* ordered In0.5Ga0.5N (space group P3m1): DFT-HSE06 theoretical widest band gap in the vicinity of the Fermi level 1.219 eV, theoretical E_gap (HOMO-LUMO) 1.219 eV [experiment: In0.5Ga0.5N (alloy, wurtzite, P63mc): band gap 1.75 eV (film, 295 K, optical absorption)]
* SiS2 (space group P2_1/c), B_Si, 1 in 12: SevenNet-0+D3(BJ) (machine-learned potential) substitution energy 1.21 eV
* ThCoPb (space group P-62m): DFT-r2SCAN crystal density 12.58 g/cm^3, nearest-neighbor distance averaged over all atoms 2.881 angstrom, length of lattice vector a 7.500 angstrom, cell parameter along the c axis 4.051 angstrom, average distance between Pb and its 12 nearest neighbours 3.148 angstrom
* Zr3Ge3N8 (space group C2): DFT-r2SCAN length of lattice vector a 9.645 angstrom, cell parameter along the b axis 7.554 angstrom, cell parameter along the c axis 6.793 angstrom
* HfZrSi2C4 (space group Cm): PBE0@PBE theoretical VBM–CBM gap 1.84 eV
* zinc-blende InP (space group F-43m): DFT-PBE theoretical VBM–CBM gap 0.44 eV [experiment: band gap 1.35 eV (cubic (-43m))]
* In2Ga2PSb3 (space group C2): PET-MAD-S 1.6+D3(BJ) (machine-learned potential) aggregate shear-wave velocity VS 2.252 km/s, Debye temperature from elastic wave velocities 243.5 K
* CsCdBr3 (space group P63/mmc): HSE06@PBE theoretical widest band gap in the vicinity of the Fermi level 4.030 eV, theoretical E_gap (HOMO-LUMO) 4.030 eV [experiment: optical gap 4.1 eV (experimental value quoted from earlier work)]
* Cr4FeRu3N2 (space group I4/mmm): DFT-PBEsol V/N 10.8 Å3/atom
* ordered Hf0.5Ti0.5N (space group P4/mmm), (110) facet, 6.6 Å film: DFT-PBE density of states within about 0.2 eV of the Fermi energy 0.402 states/eV per atom
* ordered W0.25Mo0.75Se2 (space group Pmm2), Ta_Mo (site 1 of 3), 1 in 6: DFT-r2SCAN (remark: doubtful: it includes the strain energy of another functional's geometry) substitution energy -0.38 eV
* RhCo (space group P-6m2): PET-OMat-S (machine-learned potential) G_VRH 107.6 GPa, Hill-averaged Young's modulus 257.5 GPa, elastic modulus C11 300.9 GPa, elastic modulus C12 64.46 GPa, elastic modulus C13 57.27 GPa, elastic modulus C33 313.0 GPa
* MoPt2-type VPt2 (space group Immm), (001) surface, 4.2 Å film: PET-OMAD-S (machine-learned potential) γ_surf 2.52 J m-2
* In3NPAs (space group P3m1), (11-20) facet, 7.9 Å film: DFT-r2SCAN theoretical VBM–CBM gap 0.84 eV
* Be2PI (space group R3m), sheet, 2 layers: PBE+D3(BJ) (remark: doubtful) E_vac − E_VBM 5.25 eV
* 4H-GeC, V_Ge⁰ (site 1 of 2), under -2% of biaxial strain in the (0001) plane, 32-atom cell: DFT-PBEsol (remark: doubtful) total spin moment per cell 0.438 μB, largest on-site spin moment 0.125 μB
* Sn2PbS2Se (space group Cmcm): MACE-MPA-0 (machine-learned potential) V/N 26.8 Å3/atom
* AlGa3PAs2Sb (space group Cm): DFT-PBE average distance between Ga and its 4 nearest neighbours 2.517 angstrom, average distance between Al and its 4 nearest neighbours 2.509 angstrom
* Na3LiCl4 (space group Pm-3m): DFT-r2SCAN V/N 20.6 Å3/atom
* HfTaNbC3 (space group P3m1), Sc substituting for Ta, 1 in 4: DFT-r2SCAN length of lattice vector a 3.206 angstrom, cell parameter along the c axis 7.852 angstrom, ⟨d⟩ from the doped site to its 6 NNs 2.285 angstrom, relative variation of the volume per atom 0.660 %
* antifluorite Rb2S (space group Fm-3m), I_S, 6.25% I: B3LYP (remark: doubtful: the k-mesh, or the interpolation on it, may be too coarse) theoretical widest band gap in the vicinity of the Fermi level 2.550 eV, theoretical E_gap (HOMO-LUMO) 0.000 eV, total spin moment per cell 0.999 μB, largest on-site spin moment 0.006 μB
* rock-salt SrO (space group Fm-3m), (001) facet, 13.0 Å film: LAK E_vac − E_VBM 3.86 eV
* ordered Sn0.5Si0.5O2 (space group P2_1): PBEsol+D3(BJ) theoretical VBM–CBM gap 2.40 eV
* HfTi2VO8 (space group Pm), W substituting for Ti (site 2 of 2), 1 in 4: DFT-PBEsol (remark: doubtful: the moment doesn't fit the electron count, so bands are partly filled on this k-mesh) total spin moment per cell 3.772 μB, largest on-site spin moment 1.158 μB